DFT results

cubic Pd3Ru (No. 221) / OFR2 / DOS within ~0.2 eV of EF: 1.519 states/eV per atom
VCu3 (P63/mmc), on the lattice of VPd3 / DFT-LDA / DOS within ~0.2 eV of EF: 1.089 states/eV per atom / spin polarisation of the electronic states near the Fermi level: 31.69 % / largest single-site spin moment (m_max): 1.697 μ_B
Ag4Cd5Al (P4/mmm) / MS-B86bl (remark: doubtful) / DOS within ~0.2 eV of EF: 0.305 states/eV per atom
cubic Al2AgCo (No. 225) / r2SCAN meta-GGA / DOS within ~0.2 eV of EF: 0.564 states/eV per atom / mean Fermi velocity ⟨vF⟩: 5.310 10⁵ m/s
trigonal Sn2InAuCu (No. 156) / DFT-LDA / DOS within ~0.2 eV of EF: 0.403 states/eV per atom
Ti7Sn (I4/mmm) / r2SCAN meta-GGA (remark: doubtful) / DOS within ~0.2 eV of EF: 0.942 states/eV per atom / spin polarisation of the electronic states near the Fermi level: 14.68 % / GH: 39.77 GPa / polycrystalline Young's modulus (Hill): 106.3 GPa / elastic tensor component C11: 174.8 GPa / elastic tensor component C12: 61.21 GPa
Ti8Ni (I4/mmm) / HSE06 hybrid DFT / DOS within ~0.2 eV of EF: 1.228 states/eV per atom
hexagonal GaScHf4N2 (No. 187), under uniaxial strain of +2% in the [1-100] direction / DFT-LDA / DOS within ~0.2 eV of EF: 0.567 states/eV per atom
tetragonal Al4IrCaSi2 (No. 123) / DFT (PBEsol) / DOS within ~0.2 eV of EF: 0.201 states/eV per atom
tetragonal SnAlPt2Ca (No. 129) / WC / DOS within ~0.2 eV of EF: 0.578 states/eV per atom
tetragonal Mo7Ta (No. 123) / r²SCAN-L / DOS within ~0.2 eV of EF: 0.526 states/eV per atom
monoclinic Sc4PAsSb2 (No. 10) / DFT (PBEsol) / DOS within ~0.2 eV of EF: 0.218 states/eV per atom
cubic InAgAuCo (No. 216) / BLYP (remark: not the ground state) / DOS within ~0.2 eV of EF: 0.941 states/eV per atom / mean Fermi velocity ⟨vF⟩: 3.654 10⁵ m/s / spin polarisation of the electronic states near the Fermi level: -61.34 % / largest single-site spin moment (m_max): 1.481 μ_B
Fe6InSb (P4/mmm), +3.6% biaxial strain in the (001) plane, other dimensions held / r2SCAN meta-GGA / DOS within ~0.2 eV of EF: 0.457 states/eV per atom / spin polarisation of the electronic states near the Fermi level: -35.07 % / largest single-site spin moment (m_max): 2.929 μ_B / atomic orbital magnetic moment (most magnetic element): 0.061 μ_B / strain energy: 29.57 meV atom⁻¹ / mean in-plane stress (negative in compression): 8.486 GPa
cubic NiIrBa2O6 (No. 225) / PBEsol+SOC / DOS within ~0.2 eV of EF: 0.370 states/eV per atom / largest single-site spin moment (m_max): 1.614 μ_B / maximum absolute site-resolved orbital moment m_orb: 0.113 μ_B
hexagonal NiRu9 (No. 187) / TPSS / DOS within ~0.2 eV of EF: 0.912 states/eV per atom
NaTlAs (C2/m) / DFT (PBEsol) / DOS within ~0.2 eV of EF: 0.353 states/eV per atom
orthorhombic Pd3Co3Fe (No. 44), pressure: 8 GPa / DFT (PBEsol) / DOS within ~0.2 eV of EF: 0.814 states/eV per atom / spin polarisation of the electronic states near the Fermi level: -65.92 % / largest single-site spin moment (m_max): 2.756 μ_B
MgSnSe2 (P4/mmm) / BEEF-vdW / DOS within ~0.2 eV of EF: 0.079 states/eV per atom
La2Ni2In (P4/mbm), +2.4% biaxial strain in the (100) plane / DFT (PBEsol) / DOS within ~0.2 eV of EF: 0.714 states/eV per atom / strain energy: 7.038 meV atom⁻¹ / mean in-plane stress (negative in compression): 2.090 GPa
Cu3Au-type Pt3V, pressure: 3 GPa / r2SCAN meta-GGA / DOS within ~0.2 eV of EF: 0.910 states/eV per atom / spin polarisation of the electronic states near the Fermi level: 60.30 % / largest single-site spin moment (m_max): 1.604 μ_B [lab value: Pt3V (phase not stated) at ambient pressure: ordered moment = 1 μB (for V, 1.7 K, atomically ordered)]
tetragonal GaIn3As3P (No. 123) / PBEsol+D3(BJ) / DOS within ~0.2 eV of EF: 0.553 states/eV per atom
tetragonal Sn2Pt5 (No. 123), uniaxially strained by +2% along [110], zero transverse strain / r2SCAN meta-GGA / DOS within ~0.2 eV of EF: 0.204 states/eV per atom / strain energy: 6.244 meV atom⁻¹ / uniaxial stress (tension positive): 5.375 GPa
orthorhombic Co3MoW2 (No. 25), pressure: 1.5 GPa / HSE06 hybrid DFT / DOS within ~0.2 eV of EF: 0.611 states/eV per atom
tetragonal AlZn3La (No. 107) / r2SCAN meta-GGA / DOS within ~0.2 eV of EF: 0.397 states/eV per atom
tetragonal ordered Hf0.2Ti0.8N (No. 139) / r2SCAN meta-GGA / DOS within ~0.2 eV of EF: 0.412 states/eV per atom / GH: 188.8 GPa / polycrystalline Young's modulus (Hill): 463.8 GPa / elastic tensor component C11: 532.6 GPa / elastic tensor component C12: 201.6 GPa / elastic tensor component C13: 133.1 GPa [lab value: Hf0.2Ti0.8N (alloy, Fm-3m): Young's modulus = 447 GPa (film, Berkovich nanoindentation)]
Zr4P3O (Cmmm) / LAK / DOS within ~0.2 eV of EF: 0.510 states/eV per atom
monoclinic ZrHfSe2Te2 (No. 8) / rev-vdW-DF2 / DOS within ~0.2 eV of EF: 0.220 states/eV per atom
tetragonal AlSnIr2Fe2Ti2 (No. 115) / DFT (PBEsol) / DOS within ~0.2 eV of EF: 0.390 states/eV per atom / spin polarisation of the electronic states near the Fermi level: 85.39 % / largest single-site spin moment (m_max): 0.608 μ_B
BaVO3 (Pm-3m) / r²SCAN-L / DOS within ~0.2 eV of EF: 0.353 states/eV per atom / spin polarisation of the electronic states near the Fermi level: 84.99 % / largest single-site spin moment (m_max): 1.019 μ_B
monoclinic NiPt4Co2Fe (No. 10), +1% biaxial strain in (100), no Poisson relaxation / r2SCAN meta-GGA / DOS within ~0.2 eV of EF: 0.752 states/eV per atom / spin polarisation of the electronic states near the Fermi level: -62.18 % / largest single-site spin moment (m_max): 3.284 μ_B
rhombohedral RhV3Hf2 (No. 166), biaxial ε∥ = +0.5%, (0001) plane / r2SCAN meta-GGA / DOS within ~0.2 eV of EF: 0.531 states/eV per atom / strain energy: 0.607 meV atom⁻¹ / mean in-plane stress (negative in compression): 1.185 GPa